First-principles data

Crystal & Space group & Case & Theory & Remark & Result & lab value \\
\hline
rhombohedral gallium aluminum oxide GaAlO3 & No. 161 & - & MACE-MPA-0 (machine-learned potential) & - & volume per atom 9.3 Å^3/atom & - \\
trigonal intermetallic FeCo7Pd4 & No. 156 & - & HSE06 & doubtful: it includes the strain energy of another functional's geometry & formation energy -0.13 eV per atom & - \\
tetragonal Li2TlAsSe4 & No. 121 & - & PBEsol & - & elastic Debye temperature θ_D 177.8 K & - \\
orthorhombic intermetallic Ru2Al11Pb & No. 44 & closely spaced impurity pair & PET-OMat-S (machine-learned potential) & - & defect pairing energy (negative when pairing is favourable) 0.075 eV & - \\
Co4AgSe8 & F-43m & - & HSE06 & - & density of electronic states g(E) within roughly 0.4 eV on either side of the Fermi level 0.343 states/eV per atom & - \\
scheelite-type LuVO4 & I41/a & Pt substituting for V, 1 in 4 & HISS & doubtful & calculated widest gap in the density of states around E_F 1.965 eV & LuVO4 (I41/amd): optical gap = 3.76 eV (at an unstated temperature, by optical absorption, on a single crystal) \\
trigonal scandium palladium germanide ScPdGe & No. 157 & Pb_Ge (next to 6 Pd and 3 Sc), substitution level 1/9 & r2SCAN & - & unit-cell edge length a 6.772 Å; c 3.987 Å; average distance from the impurity site to the 9 nearest atoms 2.835 Å; relative change in volume per atom 2.685 % & - \\
cubic intermetallic ScCu5 & No. 216 & Lu_Sc, substitution level 1/4 & AM05 & - & density of electronic states g(E) within roughly 0.4 eV on either side of the Fermi level 0.506 states/eV per atom & - \\